First-principles data

rev-vdW-DF2 gives K2WCl6 (space group Fm-3m) (+0.5% biaxial strain in the (001) plane) a calculated bandgap of 0.0 eV. When unstrained AlN (2H, P63mc) is measured, the band gap is 6.2 eV (direct). GW (G₀W₀@PBE) gives wurtzite aluminum nitride (space group P6₃mc, no. 186) (under biaxial strain of -4.5% in the (11-20) plane) a calculated bandgap of 6.0 eV. GGA-PBE predicts that MoNb₃Se₈ (space group Pmm2, no. 25) (under biaxial strain of +1.5% in the (010) plane) has a calculated bandgap of 0.0 eV. In the lab, Li3VO4 (Pmn21) shows an optical gap of 3.87 eV (single crystal, UV-visible transmission edge). HSE gives Li3VO4 (space group Pmn21) a calculated bandgap of 5.7 eV. PW91+SOC predicts that TaNb3Se6 (space group Pm) (+1% biaxial strain in the (001) plane) has a calculated bandgap of 0.0 eV. r²SCAN predicts that a two-dimensional structure of MoWS₂Te₂ (+2% in-plane biaxial strain) has a calculated bandgap of 1.1 eV. r²SCAN predicts that indium suboxide (In₂O) (space group Pn-3m, no. 224) has a calculated bandgap of 0.0 eV. GGA-PBE gives PtCoNi2Si8 (space group P4mm) a calculated bandgap of 0.0 eV. In experiments on MoWS2Se2 (alloy, P63/mmc), the optical gap is 1.74 eV (nanostructure, UV-Vis absorbance). HSE06@PBE predicts that MoWS₂Se₂ (space group P-6m2, no. 187) has a calculated bandgap of 1.3 eV. GGA-PBE gives NaLaTi2O6 (space group P4/mmm) a calculated bandgap of 2.0 eV. HSE06@PBE gives CdSiMoO₆ (space group P312, no. 149) (under uniaxial strain of +1.2% in the [1-100] direction) a calculated bandgap of 3.6 eV. r²SCAN gives In₂Ni₃PBr (space group R3m, no. 160) (under biaxial strain of +2% in the (0001) plane) a calculated bandgap of 0.0 eV. HSEsol predicts that zirconium germanate (ZrGeO₄) (space group Cmmm, no. 65) has a calculated bandgap of 3.0 eV. HSE gives CuLiFBr (space group P3m1, no. 156) a calculated bandgap of 2.2 eV. GW (G₀W₀@PBE) gives Si2N2O (space group Cmc21) (+3% biaxial strain in the (010) plane) a calculated bandgap of 6.4 eV. Measurements on Ba0.5Sr0.5TiO3 (alloy, Pm-3m) find an optical gap of 3.96 eV (film). r²SCANh predicts that BaSrTi2O6 (space group Fm-3m) has a calculated bandgap of 3.1 eV. r²SCAN predicts that tetragonal PbTiO3 (space group P4mm) has a calculated bandgap of 2.1 eV. PBE0@PBE predicts that Sn₃Hf₃N₈ (space group R-3m, no. 166) has a calculated bandgap of 3.7 eV. When Ga0.5In0.5Sb (alloy, F-43m) is measured, the band gap is 0.34 eV. PBE0 predicts that CuAu-ordered GaInSb₂ (space group P-4m2, no. 115) has a calculated bandgap of 1.3 eV. PBEsol+D3(BJ) predicts that BAlAsSb (space group Pmm2, no. 25) (under uniaxial strain of +1.5% in the [010] direction) has a calculated bandgap of 0.0 eV. In the lab, BaZrO3 (Pm-3m) shows a band gap of 5.1 eV (powder, UV-vis diffuse reflectance). GW (G₀W₀@LDA) gives cubic barium zirconate a calculated bandgap of 4.7 eV. DFT-LDA gives TaTi₂HfN₄ (space group P2/m, no. 10) a calculated bandgap of 0.0 eV. HSE gives BiSc₃O₆ (space group R3, no. 146) a calculated bandgap of 4.2 eV. PBE0 predicts that SnGeS₃Se (space group Ima2, no. 46) has a calculated bandgap of 1.6 eV.